Computed values

K2H2C(CO3) (Cmcm) | r2SCAN+rVV10 | D_calc: 2.02 g/cc | E_hull (compound itself excluded from the hull): 60 meV atom⁻¹ | energy of cohesion: 4.70 eV atom⁻¹
sillenite ZrBi12O20 | r2SCAN | bulk modulus B: 59 GPa
MnMg3O4 (I4/mmm) | r2SCAN+U | largest atomic magnetic moment: 4.16 Bohr magnetons | volume magnetization μ0M: 0.00 T | energy gain of the FM state over the most stable alternative spin configuration: -48 meV per magnetic atom
Mn2Fe3Si5 (P4/mnc) | r2SCAN | V/N: 12.6 A^3/atom
CoS (F-43m) | r2SCAN+rVV10 | V/N: 17.4 A^3/atom; vs measured: CoS (P63/mmc): volume = 12.66 Å³/atom (diffraction)
Sn3Zr9C8 (R-3m), compare: mixture | PBEsol | V_PBEsol: 14.92 A^3/atom | formation energy calculated with the PBEsol functional: -0.753 eV atom⁻¹
Al3Cu4Te7 (Cmc21) | r2SCAN | formation enthalpy: -0.36 eV atom⁻¹
BeZn4HgTe6 (Cm) | r2SCAN+rVV10 | D_calc: 6.10 g/cc | E_hull (compound itself excluded from the hull): 18 meV atom⁻¹ | energy of cohesion: 2.64 eV atom⁻¹
Cu3B2O6 (P-1) | r2SCAN+U+rVV10 | D_calc: 4.69 g/cc | E_hull (compound itself excluded from the hull): 68 meV atom⁻¹
(213)-oriented CrNaF6 surface (P-1) | r2SCAN+U+rVV10 | E_surf: 0.27 J/m²
CaIn2O4 (calcium indate) (P4122) | r2SCAN | E_hull (compound itself excluded from the hull): 60 meV atom⁻¹
CaCu5RuV6O23 (P21) | r2SCAN+U+rVV10 | net spin moment: 0.00 μ_B/atom
(120)-oriented Au6HfY surface (P21/m) | r2SCAN | work function: 4.28 eV
SnSc2Y2SiO (P4/nmm) | r2SCAN | D_calc: 4.88 g/cc | E_hull (compound itself excluded from the hull): 15 meV atom⁻¹ | energy of cohesion: 5.41 eV atom⁻¹ | density of states at the Fermi level: 0.41 per eV per atom
(02-21)-oriented GaZn3Ni12N3 surface (R-3m) | BEEF-vdW, on RPBE's structures | N adsorption energy (BEEF-vdW): -0.66 eV | O adsorption energy (BEEF-vdW): 0.07 eV | ΔE_N* − ΔE_O* from BEEF-vdW: -0.72 eV
Be2SeS (P63mc) | HSEsol | calculated band gap: 3.76 eV
VO2F·H2O (Pc) | HSE06 | calculated lowest direct bandgap: 3.74 eV
HfSn2O6 (Pmma), (100) surface | r2SCAN | E_surf: 1.25 J/m²
Nb24KC12O8 (P-3m1) | r2SCAN | formation enthalpy: -1.20 eV atom⁻¹
Mn2Ni5O8 (Immm) | r2SCAN+U | formation enthalpy: -1.47 eV atom⁻¹
(112)-oriented SnBaAs2 surface (I4/mcm) | r2SCAN | E_surf: 0.55 J/m²
Li11CuMo6O24 (P1) | HSE06 | calculated band gap: 4.24 eV
GaSnSbO6 (Pnc2) | r2SCAN | V/N: 11.0 A^3/atom
Ag2SeS (I-42d), (100) surface | r2SCAN | E_surf: 0.12 J/m²
MgC2 (magnesium acetylide) (P42/mnm) | r2SCAN+rVV10 | DOS effective mass of electrons mde: 0.51 m₀ | valence-band DOS effective mass: 3.68 m₀ | minimum energy separation to the next conduction band for states near the CBM: 2.58 eV | minimum directional electron effective mass: 0.32 m₀ | electron effective mass in the heaviest direction: 1.28 m₀ | energy separation between the CBM and the opposite-spin conduction band edge: 0.00 eV
(01-12)-oriented Ga2AgNaO4 surface (P-3m1) | r2SCAN | IP: 5.00 eV
Zr2PbO6 (P21/c) | r2SCAN | V/N: 12.3 A^3/atom
W2Sb (I4/mmm) | r2SCAN | net spin moment: 0.00 μ_B/atom
Rb2MgO2 (Ibam) | r2SCAN+rVV10 | V/N: 18.6 A^3/atom
(0001)-oriented AlZnAg surface (P-3m1) | r2SCAN | E_surf: 0.92 J/m²
ZrCu2O4 (I41/a) | r2SCAN+U | D_calc: 6.57 g/cc | E_hull (compound itself excluded from the hull): 34 meV atom⁻¹
Nb4SeS7 (P-3m1) | r2SCAN+rVV10 | V/N: 19.9 A^3/atom